compound & space group & functional & B$_0$ [GPa] & experiment \\
\hline
Zr$_{18}$Sc$_9$K$_8$O$_{18}$N$_{18}$ & P3m1 & DFT-r2SCAN & 149 & - \\
C54 NbSi$_2$ & Fddd & DFT-r2SCAN & 169 & NbSi2 (P6222): bulk modulus 191.5 GPa (single crystal, resonant ultrasound spectroscopy) \\
silver chromium oxide AgCr$_2$O$_4$ & Fd$\bar{3}$m & DFT-r2SCAN & 178 & - \\
titanium niobium sulfide Ti$_4$Nb$_2$S$_9$ & P$\bar{3}$m1 & r²SCAN+rVV10 & 56 & - \\
NbNi & R-3m & DFT-r2SCAN & 208 & - \\
Ni$_2$Pd$_4$AgAu$_3$ intermetallic & C2/m & DFT-r2SCAN & 158 & - \\
tantalum molybdenum telluride Ta$_2$MoTe$_2$ & I4/mmm & r²SCAN+rVV10 & 68 & - \\
cesium scandium sulfide CsSc$_4$S$_6$ & P2/m & DFT-r2SCAN & 43 & - \\
PdCa$_2$CsSbO$_6$ & C2/c & r²SCAN+rVV10 & 82 & - \\
Ti2Ge2F15 & P3 & r²SCAN+U+rVV10 & 8 & - \\
Zn2OSe & I-42d & DFT-r2SCAN & 98 & - \\
OsIr$_3$ intermetallic & P6$_3$/mmc & DFT-r2SCAN & 391 & - \\
SnSr$_4$NaSe$_3$S & Pmmn & DFT-r2SCAN & 37 & - \\
lanthanum tungsten molybdenum oxide La$_2$WMoO$_6$ & P2$_1$/c & r²SCAN+U & 180 & - \\
lutetium hafnium selenide Lu$_8$Hf$_3$Se$_{18}$ & C2 & r²SCAN+D4 & 33 & - \\
Mo$_3$Pd$_{25}$In$_4$ intermetallic & P4mm & DFT-r2SCAN & 183 & - \\